BeSiO3 in Ibam, No. 72, temperature: 300, grain: 20 | Boltzmann equation in PET-MAD, on a structure that the potential relaxed and DFT didn't | mean lattice thermal conductivity at 300 K by the Boltzmann equation in a learned potential 26.04 W/(m K) | lattice thermal conductivity in its best direction at 300 K by the Boltzmann equation in a learned potential 30.59 W/(m K) | lattice thermal conductivity in its worst direction at 300 K by the Boltzmann equation in a learned potential 22.26 W/(m K) | ratio of the best direction's lattice thermal conductivity to the worst's at 300 K by the Boltzmann equation in a learned potential 1.37 | mean lattice thermal conductivity with one isotope of each element at 300 K by the Boltzmann equation in a learned potential 26.14 W/(m K) | mean width of the phonons, as a share of their frequency, at 300 K by the Boltzmann equation in a learned potential 0.85 %
HfSiO4 in I41/amd, No. 141, temperature: 300 | Boltzmann equation in PET-MAD, on a structure that the potential relaxed and DFT didn't | mean lattice thermal conductivity at 300 K by the Boltzmann equation in a learned potential 21.50 W/(m K) | lattice thermal conductivity in its best direction at 300 K by the Boltzmann equation in a learned potential 26.95 W/(m K) | lattice thermal conductivity in its worst direction at 300 K by the Boltzmann equation in a learned potential 18.78 W/(m K) | ratio of the best direction's lattice thermal conductivity to the worst's at 300 K by the Boltzmann equation in a learned potential 1.43 | mean lattice thermal conductivity with one isotope of each element at 300 K by the Boltzmann equation in a learned potential 21.67 W/(m K) | mean width of the phonons, as a share of their frequency, at 300 K by the Boltzmann equation in a learned potential 0.95 %; vs expt.: thermal conductivity = 13.3 W/(m K) (polycrystal, 97.6% dense, 303 K, laser flash and hot disk)
Lu6MoO12 in R-3, No. 148, temperature: 300 | Boltzmann equation in PET-MAD, on a structure that the potential relaxed and DFT didn't | mean lattice thermal conductivity at 300 K by the Boltzmann equation in a learned potential 2.86 W/(m K) | lattice thermal conductivity in its best direction at 300 K by the Boltzmann equation in a learned potential 3.94 W/(m K) | lattice thermal conductivity in its worst direction at 300 K by the Boltzmann equation in a learned potential 2.32 W/(m K) | ratio of the best direction's lattice thermal conductivity to the worst's at 300 K by the Boltzmann equation in a learned potential 1.70 | mean lattice thermal conductivity with one isotope of each element at 300 K by the Boltzmann equation in a learned potential 2.86 W/(m K) | mean width of the phonons, as a share of their frequency, at 300 K by the Boltzmann equation in a learned potential 3.00 %
Ruddlesden-Popper SrLa2Al2O7 in I4/mmm, temperature: 300 | Boltzmann equation in PET-MAD, on a structure that the potential relaxed and DFT didn't | mean lattice thermal conductivity at 300 K by the Boltzmann equation in a learned potential 8.82 W/(m K) | lattice thermal conductivity in its best direction at 300 K by the Boltzmann equation in a learned potential 9.83 W/(m K) | lattice thermal conductivity in its worst direction at 300 K by the Boltzmann equation in a learned potential 6.81 W/(m K) | ratio of the best direction's lattice thermal conductivity to the worst's at 300 K by the Boltzmann equation in a learned potential 1.44 | mean lattice thermal conductivity with one isotope of each element at 300 K by the Boltzmann equation in a learned potential 8.83 W/(m K) | mean width of the phonons, as a share of their frequency, at 300 K by the Boltzmann equation in a learned potential 1.94 %
Lu2VReB8 in Pmc21, No. 26, temperature: 300 | Boltzmann equation in PET-MAD, on a structure that the potential relaxed and DFT didn't | mean lattice thermal conductivity at 300 K by the Boltzmann equation in a learned potential 17.11 W/(m K) | lattice thermal conductivity in its best direction at 300 K by the Boltzmann equation in a learned potential 18.85 W/(m K) | lattice thermal conductivity in its worst direction at 300 K by the Boltzmann equation in a learned potential 14.73 W/(m K) | ratio of the best direction's lattice thermal conductivity to the worst's at 300 K by the Boltzmann equation in a learned potential 1.28 | mean lattice thermal conductivity with one isotope of each element at 300 K by the Boltzmann equation in a learned potential 17.45 W/(m K) | mean width of the phonons, as a share of their frequency, at 300 K by the Boltzmann equation in a learned potential 0.72 %
KTl2Pt2Ir3Te10 in C2/m, No. 12, temperature: 300 | Boltzmann equation in PET-MAD, on a structure that the potential relaxed and DFT didn't | mean lattice thermal conductivity at 300 K by the Boltzmann equation in a learned potential 0.93 W/(m K) | lattice thermal conductivity in its best direction at 300 K by the Boltzmann equation in a learned potential 1.43 W/(m K) | lattice thermal conductivity in its worst direction at 300 K by the Boltzmann equation in a learned potential 0.22 W/(m K) | ratio of the best direction's lattice thermal conductivity to the worst's at 300 K by the Boltzmann equation in a learned potential 6.58 | mean lattice thermal conductivity with one isotope of each element at 300 K by the Boltzmann equation in a learned potential 0.94 W/(m K) | mean width of the phonons, as a share of their frequency, at 300 K by the Boltzmann equation in a learned potential 2.37 %
SrMgAsH in P4/nmm, No. 129, temperature: 300 | Boltzmann equation in PET-MAD, on a structure that the potential relaxed and DFT didn't | mean lattice thermal conductivity at 300 K by the Boltzmann equation in a learned potential 6.77 W/(m K) | lattice thermal conductivity in its best direction at 300 K by the Boltzmann equation in a learned potential 8.94 W/(m K) | lattice thermal conductivity in its worst direction at 300 K by the Boltzmann equation in a learned potential 2.42 W/(m K) | ratio of the best direction's lattice thermal conductivity to the worst's at 300 K by the Boltzmann equation in a learned potential 3.70 | mean lattice thermal conductivity with one isotope of each element at 300 K by the Boltzmann equation in a learned potential 7.05 W/(m K) | mean width of the phonons, as a share of their frequency, at 300 K by the Boltzmann equation in a learned potential 1.50 %
CdP2 in Pna21, temperature: 300 | Boltzmann equation in PET-MAD, on a structure that the potential relaxed and DFT didn't | mean lattice thermal conductivity at 300 K by the Boltzmann equation in a learned potential 7.50 W/(m K) | lattice thermal conductivity in its best direction at 300 K by the Boltzmann equation in a learned potential 8.15 W/(m K) | lattice thermal conductivity in its worst direction at 300 K by the Boltzmann equation in a learned potential 7.10 W/(m K) | ratio of the best direction's lattice thermal conductivity to the worst's at 300 K by the Boltzmann equation in a learned potential 1.15 | mean lattice thermal conductivity with one isotope of each element at 300 K by the Boltzmann equation in a learned potential 7.65 W/(m K) | mean width of the phonons, as a share of their frequency, at 300 K by the Boltzmann equation in a learned potential 1.10 %; vs expt.: CdP2 (P43212): thermal conductivity = 15 W/(m K) (single crystal, 300 K)
Ag2MgSnTe4 in I-4, No. 82, temperature: 300 | Boltzmann equation in PET-MAD, on a structure that the potential relaxed and DFT didn't | mean lattice thermal conductivity at 300 K by the Boltzmann equation in a learned potential 1.33 W/(m K) | lattice thermal conductivity in its best direction at 300 K by the Boltzmann equation in a learned potential 1.35 W/(m K) | lattice thermal conductivity in its worst direction at 300 K by the Boltzmann equation in a learned potential 1.29 W/(m K) | ratio of the best direction's lattice thermal conductivity to the worst's at 300 K by the Boltzmann equation in a learned potential 1.04 | mean lattice thermal conductivity with one isotope of each element at 300 K by the Boltzmann equation in a learned potential 1.34 W/(m K) | mean width of the phonons, as a share of their frequency, at 300 K by the Boltzmann equation in a learned potential 3.78 %
Ag3TaTe4 in P-43m, No. 215, temperature: 300 | Boltzmann equation in PET-MAD, on a structure that the potential relaxed and DFT didn't | mean lattice thermal conductivity at 300 K by the Boltzmann equation in a learned potential 0.67 W/(m K) | lattice thermal conductivity in its best direction at 300 K by the Boltzmann equation in a learned potential 0.67 W/(m K) | lattice thermal conductivity in its worst direction at 300 K by the Boltzmann equation in a learned potential 0.67 W/(m K) | ratio of the best direction's lattice thermal conductivity to the worst's at 300 K by the Boltzmann equation in a learned potential 1.00 | mean lattice thermal conductivity with one isotope of each element at 300 K by the Boltzmann equation in a learned potential 0.67 W/(m K) | mean width of the phonons, as a share of their frequency, at 300 K by the Boltzmann equation in a learned potential 4.83 %
RbAlTe2 in C2/c, temperature: 300 | Boltzmann equation in PET-MAD, on a structure that the potential relaxed and DFT didn't | mean lattice thermal conductivity at 300 K by the Boltzmann equation in a learned potential 0.34 W/(m K) | lattice thermal conductivity in its best direction at 300 K by the Boltzmann equation in a learned potential 0.40 W/(m K) | lattice thermal conductivity in its worst direction at 300 K by the Boltzmann equation in a learned potential 0.21 W/(m K) | ratio of the best direction's lattice thermal conductivity to the worst's at 300 K by the Boltzmann equation in a learned potential 1.89 | mean lattice thermal conductivity with one isotope of each element at 300 K by the Boltzmann equation in a learned potential 0.34 W/(m K) | mean width of the phonons, as a share of their frequency, at 300 K by the Boltzmann equation in a learned potential 6.02 %
Cs3AsTe3 in C2/c, No. 15, temperature: 300 | Boltzmann equation in PET-MAD, on a structure that the potential relaxed and DFT didn't | mean lattice thermal conductivity at 300 K by the Boltzmann equation in a learned potential 0.19 W/(m K) | lattice thermal conductivity in its best direction at 300 K by the Boltzmann equation in a learned potential 0.22 W/(m K) | lattice thermal conductivity in its worst direction at 300 K by the Boltzmann equation in a learned potential 0.16 W/(m K) | ratio of the best direction's lattice thermal conductivity to the worst's at 300 K by the Boltzmann equation in a learned potential 1.31 | mean lattice thermal conductivity with one isotope of each element at 300 K by the Boltzmann equation in a learned potential 0.19 W/(m K) | mean width of the phonons, as a share of their frequency, at 300 K by the Boltzmann equation in a learned potential 7.22 %
CdZn3S4 in P-43m, No. 215, temperature: 300 | Boltzmann equation in PET-MAD, on a structure that the potential relaxed and DFT didn't | mean lattice thermal conductivity at 300 K by the Boltzmann equation in a learned potential 14.10 W/(m K) | lattice thermal conductivity in its best direction at 300 K by the Boltzmann equation in a learned potential 14.10 W/(m K) | lattice thermal conductivity in its worst direction at 300 K by the Boltzmann equation in a learned potential 14.10 W/(m K) | ratio of the best direction's lattice thermal conductivity to the worst's at 300 K by the Boltzmann equation in a learned potential 1.00 | mean lattice thermal conductivity with one isotope of each element at 300 K by the Boltzmann equation in a learned potential 14.92 W/(m K) | mean width of the phonons, as a share of their frequency, at 300 K by the Boltzmann equation in a learned potential 1.50 %
Sn3As2P2 in F-43m, No. 216, temperature: 300 | Boltzmann equation in PET-MAD, on a structure that the potential relaxed and DFT didn't | mean lattice thermal conductivity at 300 K by the Boltzmann equation in a learned potential 10.06 W/(m K) | lattice thermal conductivity in its best direction at 300 K by the Boltzmann equation in a learned potential 10.06 W/(m K) | lattice thermal conductivity in its worst direction at 300 K by the Boltzmann equation in a learned potential 10.06 W/(m K) | ratio of the best direction's lattice thermal conductivity to the worst's at 300 K by the Boltzmann equation in a learned potential 1.00 | mean lattice thermal conductivity with one isotope of each element at 300 K by the Boltzmann equation in a learned potential 10.43 W/(m K) | mean width of the phonons, as a share of their frequency, at 300 K by the Boltzmann equation in a learned potential 0.70 %
SrThHf2O7 in Imma, No. 74, temperature: 300 | Boltzmann equation in PET-MAD, on a structure that the potential relaxed and DFT didn't | mean lattice thermal conductivity at 300 K by the Boltzmann equation in a learned potential 3.00 W/(m K) | lattice thermal conductivity in its best direction at 300 K by the Boltzmann equation in a learned potential 3.36 W/(m K) | lattice thermal conductivity in its worst direction at 300 K by the Boltzmann equation in a learned potential 2.77 W/(m K) | ratio of the best direction's lattice thermal conductivity to the worst's at 300 K by the Boltzmann equation in a learned potential 1.21 | mean lattice thermal conductivity with one isotope of each element at 300 K by the Boltzmann equation in a learned potential 3.01 W/(m K) | mean width of the phonons, as a share of their frequency, at 300 K by the Boltzmann equation in a learned potential 3.80 %
CsHgGaSe3 in C2/c, temperature: 300 | Boltzmann equation in PET-MAD, on a structure that the potential relaxed and DFT didn't | mean lattice thermal conductivity at 300 K by the Boltzmann equation in a learned potential 0.49 W/(m K) | lattice thermal conductivity in its best direction at 300 K by the Boltzmann equation in a learned potential 0.61 W/(m K) | lattice thermal conductivity in its worst direction at 300 K by the Boltzmann equation in a learned potential 0.27 W/(m K) | ratio of the best direction's lattice thermal conductivity to the worst's at 300 K by the Boltzmann equation in a learned potential 2.23 | mean lattice thermal conductivity with one isotope of each element at 300 K by the Boltzmann equation in a learned potential 0.50 W/(m K) | mean width of the phonons, as a share of their frequency, at 300 K by the Boltzmann equation in a learned potential 5.19 %